Simulation summary

Within PET-MAD-S 1.6 (machine-learned potential), YIn2N3 (C2/c, #15) is found to have a volume of 13.3 Å³ per atom.
Within PET-OMat-S (machine-learned potential), Rh3Te8 (R-3, #148) is found to have a volume of 25.2 Å³ per atom.
Within revPBE, GeHfO4 (F-43m, #216) is found to have a volume of 26.4 Å³ per atom. In the lab, GeHfO4 (I41/a) shows a volume of 10.34 Å³/atom (diffraction).
Within MEAM (force field), L10 CoPd is found to have a volume of 12.9 Å³ per atom.
Hf2VC3 (C2/m, #12) (uniaxial strain ∥ [010]: -1%) was studied in PET-OMAD-S (machine-learned potential), where its volume equals 11.0 Å³ per atom.
Within revPBE, NbIrAl2 (I-4m2) is found to have a volume of 15.7 Å³ per atom.
Mg3SbBi (P3m1) was studied in DFT-PBE, where its volume equals 28.0 Å³ per atom.
ordered Ga0.5Al1.5O3 (R-3, #148) (uniaxial strain ∥ [11-20]: +1%) was studied in PET-OMAD-S (machine-learned potential), where its volume equals 8.9 Å³ per atom.